Simulation summary

According to r2SCAN+rVV10, TmSCl in Pmmn has a V/N of 25.4 Å^3/atom. According to r2SCAN+rVV10, Ca3TeS2 in Immm has a V/N of 25.9 Å^3/atom. According to r2SCAN, YCu in Cmcm has a V/N of 21.5 Å^3/atom. According to r2SCAN, AgPdF4 in P21/c has a V/N of 13.5 Å^3/atom. According to r2SCAN, BaSrAg2Zn2 in P-3m1 has a V/N of 27.4 Å^3/atom. At the r2SCAN+rVV10 level, TlIBr5 in P-1 shows a V/N of 38.9 Å^3/atom. At the r2SCAN level, La3Ir2In3 in P-62m shows a V/N of 25.8 Å^3/atom. Experiment gives CuGaP2Cl4 (Ccce) a volume of 24.62 Å³/atom (100 K, diffraction). According to r2SCAN+rVV10, CuGaP2Cl4 in Ccce has a V/N of 24.3 Å^3/atom. According to r2SCAN, ScTiPt2 in Pmma has a V/N of 16.6 Å^3/atom. According to r2SCAN+rVV10, Cs2ZrCl8 in C2/m has a V/N of 32.8 Å^3/atom. At the r2SCAN level, NaNdP2S6 in P-1 shows a V/N of 23.7 Å^3/atom. According to r2SCAN+rVV10, Tl3Pu2TiSe6 in C2/m has a V/N of 27.8 Å^3/atom. According to r2SCAN+rVV10, RbPuAu2Sb2 in P-3m1 has a V/N of 29.2 Å^3/atom. At the r2SCAN+rVV10 level, La4P2Br3 in P-3m1 shows a V/N of 30.0 Å^3/atom. At the r2SCAN level, Hf6N in P-31m shows a V/N of 19.6 Å^3/atom. At the r2SCAN level, RbKTeO4 in Ama2 shows a V/N of 20.9 Å^3/atom. At the r2SCAN+rVV10 level, CsBiBeTe3 in P21/m shows a V/N of 36.9 Å^3/atom. According to r2SCAN, Ba3Cu4Al2 in C2/m has a V/N of 26.1 Å^3/atom. At the r2SCAN level, Gd2Sc2Si2C in I4/mmm shows a V/N of 20.9 Å^3/atom. According to r2SCAN, EuMg3Ge3 in Cmcm has a V/N of 22.3 Å^3/atom. At the r2SCAN level, VPtAl2 in P4/mmm shows a V/N of 14.5 Å^3/atom. According to r2SCAN, RbAlTi2O6 in C2/c has a V/N of 15.4 Å^3/atom. According to r2SCAN, Au2ZnSb in R-3m has a V/N of 20.2 Å^3/atom. At the r2SCAN level, Ca2ZnGa in P4/mmm shows a V/N of 24.3 Å^3/atom. According to r2SCAN, Au5Sn2Ge2 in C2/m has a V/N of 21.9 Å^3/atom. According to r2SCAN+U, CuTi3V2(PO4)6 in P1 has a V/N of 12.1 Å^3/atom. According to r2SCAN+rVV10, Hf3CBi2 in Immm has a V/N of 22.4 Å^3/atom. According to r2SCAN+rVV10, K2Au2Se3 in C2/c has a V/N of 28.9 Å^3/atom. At the r2SCAN+rVV10 level, UHSBr in R3m shows a V/N of 21.0 Å^3/atom. At the r2SCAN level, Sr3Ni4Ga2 in C2/m shows a V/N of 20.9 Å^3/atom. At the r2SCAN level, Li2IrAgH6 in P-3m1 shows a V/N of 10.7 Å^3/atom. According to r2SCAN+rVV10, Zr2SeS3 in Pmn21 has a V/N of 23.9 Å^3/atom.